Simulation summary

Formula, Functional, Volume [Å3/atom], experiment
B1 scandium monosulfide, DFT-PBEsol, 17, volume = 17.23 Å³/atom (diffraction)